DFT results

When MnCr (P4/nmm) (2 + 2 superlattice) is calculated with PBEsol, the average volume per atom is 11 Å3/atom.
We ran WC on ordered Ba0.5Sr0.5O (P-6m2) (1 + 1 superlattice) and found that its average volume per atom is 18 Å3/atom.
We ran PET-MAD-S 1.6 (machine-learned potential) on Zn2STe (I-42d) and found that its average volume per atom is 24 Å3/atom.
When NbVSe4 (R3m) (1 + 1 superlattice) is calculated with r2SCAN+D3(BJ), the average volume per atom is 21 Å3/atom.
We ran r2SCAN+rVV10 on Hf4Cr2ZnCd (Pmmm) (2 + 2 superlattice) and found that its average volume per atom is 18 Å3/atom.
When CoIn2 (I4/mcm) is calculated with HSE06 (remark: doubtful), the average volume per atom is 19 Å3/atom. As measured, CoIn2 (Fddd) has a volume of 18.46 Å³/atom (diffraction).
We ran SevenNet-l3i5 (machine-learned potential) on Li2MnBr4 (Cmmm) and found that its average volume per atom is 24 Å3/atom.
We ran PBEsol on YHf2N3 (P-3m1) and found that its average volume per atom is 12 Å3/atom.
We ran r2SCAN on Hg3ZnSe2Te2 (P3m1) and found that its average volume per atom is 31 Å3/atom.
When NiPtO4 (P-3m1) (4 + 4 superlattice) is calculated with r2SCAN+rVV10, the average volume per atom is 11 Å3/atom.
When BaFeCoP2 (I-4m2) is calculated with SOGGA, the average volume per atom is 17 Å3/atom.
When Ba2Sr3Pt (Immm) is calculated with MACE-MPA-0 (machine-learned potential), the average volume per atom is 50 Å3/atom.